Simulation summary

At the DFT-r2SCAN level, Mg₅IrPt₅Zn (space group Imm2) shows a V/N of 15 Å³ per atom. At the r2SCAN+rVV10 level, tetragonal yttrium dicarbide (space group I4/mmm) shows a V/N of 14 Å³ per atom. Experiment gives YC2 (I4/mmm) a volume of 13.95 Å³/atom (diffraction).